Calculated properties

PBEsol gives SrPtZnAl2 [No. 107] (remark: without LO-TO splitting) a highest phonon wavenumber at q = 0 (without LO–TO splitting) of 301 cm-1.
LDA gives RaAuOF [No. 129] (remark: without LO-TO splitting) a highest phonon wavenumber at q = 0 (without LO–TO splitting) of 352 cm-1.
PBEsol predicts that YAgSSe [No. 35] (+2.25% uniaxial strain along [010], other dimensions held) (remark: without LO-TO splitting) has a highest phonon wavenumber at q = 0 (without LO–TO splitting) of 299 cm-1.
LDA predicts that BSi2As [No. 122] (remark: without LO-TO splitting) has a highest phonon wavenumber at q = 0 (without LO–TO splitting) of 753 cm-1.
HSE06 gives CaMoAsO6 [No. 149] (on the lattice of BaMoAsO6) (remark: without LO-TO splitting) a highest phonon wavenumber at q = 0 (without LO–TO splitting) of 719 cm-1.
r²SCAN+rVV10 gives Hf4S3Se3Te2 [No. 156] (remark: without LO-TO splitting) a highest phonon wavenumber at q = 0 (without LO–TO splitting) of 301 cm-1.
r²SCAN predicts that Au2Ga2S3Se [C2] (remark: without LO-TO splitting) has a highest phonon wavenumber at q = 0 (without LO–TO splitting) of 347 cm-1.
PBEsol gives CaInGeH [P3m1] (remark: without LO-TO splitting) a highest phonon wavenumber at q = 0 (without LO–TO splitting) of 1134 cm-1.
PET-OMAD-S (machine-learned potential) predicts that Mg2ScPd2 [No. 12] (remark: without LO-TO splitting) has a highest phonon wavenumber at q = 0 (without LO–TO splitting) of 279 cm-1.
r²SCAN gives SrMg2Ti2O7 [No. 44] (remark: without LO-TO splitting) a highest phonon wavenumber at q = 0 (without LO–TO splitting) of 781 cm-1.
vdW-DF2 gives CdHg3Se3Te [No. 160] (remark: without LO-TO splitting) a highest phonon wavenumber at q = 0 (without LO–TO splitting) of 156 cm-1.
HSE06 gives chalcopyrite CdSiP2 (+1% uniaxial strain along [100]) (remark: without LO-TO splitting) a highest phonon wavenumber at q = 0 (without LO–TO splitting) of 489 cm-1.
LDA predicts that PdAuIn2 [Fm-3m] (on the lattice of PdNiIn2) (remark: without LO-TO splitting) has a highest phonon wavenumber at q = 0 (without LO–TO splitting) of 175 cm-1.
SevenNet-l3i5 (machine-learned potential) gives MgLu3Y2 [No. 123] (on the lattice of MgLa3Y2) (remark: without LO-TO splitting) a highest phonon wavenumber at q = 0 (without LO–TO splitting) of 131 cm-1.
rigid-ion Morse (force field) predicts that ilmenite NiTiO3 [R-3] (-1.5% uniaxial strain along [0001], other dimensions held) (remark: not the ground state; without LO-TO splitting) has a highest phonon wavenumber at q = 0 (without LO–TO splitting) of 818 cm-1. When unstrained NiTiO3 (R-3) is measured, the highest zone-centre phonon is 705 cm⁻¹ (powder, Raman spectroscopy).
r²SCAN gives Mg2SiO4 [No. 164] (+2% biaxial strain in the (0001) plane) (remark: without LO-TO splitting) a highest phonon wavenumber at q = 0 (without LO–TO splitting) of 977 cm-1. When unstrained Mg2SiO4 (Fd-3m) is measured, the highest zone-centre phonon is 834 cm⁻¹ (Raman).
PET-OMAD-S (machine-learned potential) predicts that Au3GaAlSb5 [No. 160] (on the lattice of In3GaAlSb5) (remark: without LO-TO splitting) has a highest phonon wavenumber at q = 0 (without LO–TO splitting) of 263 cm-1.
PET-OMat-S (machine-learned potential) predicts that LaAgGa2Al [No. 119] (remark: without LO-TO splitting) has a highest phonon wavenumber at q = 0 (without LO–TO splitting) of 248 cm-1.
optB86b-vdW predicts that ScRhTe [F-43m] (remark: without LO-TO splitting) has a highest phonon wavenumber at q = 0 (without LO–TO splitting) of 224 cm-1.
r²SCAN+D3(BJ) predicts that SOI2 [No. 11] (remark: without LO-TO splitting) has a highest phonon wavenumber at q = 0 (without LO–TO splitting) of 1188 cm-1.
PBEsol predicts that Rb3Bi3Te2SSe3 [No. 8] (remark: without LO-TO splitting) has a highest phonon wavenumber at q = 0 (without LO–TO splitting) of 192 cm-1.
PET-OMat-S (machine-learned potential) gives Al5Ni [No. 123] (remark: without LO-TO splitting) a highest phonon wavenumber at q = 0 (without LO–TO splitting) of 299 cm-1.
PBEsol predicts that SnGe5C2 [Cmm2] (at 4 GPa) (remark: doubtful: the cell's symmetry or starting geometry may have kept it from a lower structure; without LO-TO splitting) has a highest phonon wavenumber at q = 0 (without LO–TO splitting) of 555 cm-1.
PET-OMat-S (machine-learned potential) predicts that Mn2CuSi [No. 123] (remark: without LO-TO splitting) has a highest phonon wavenumber at q = 0 (without LO–TO splitting) of 330 cm-1.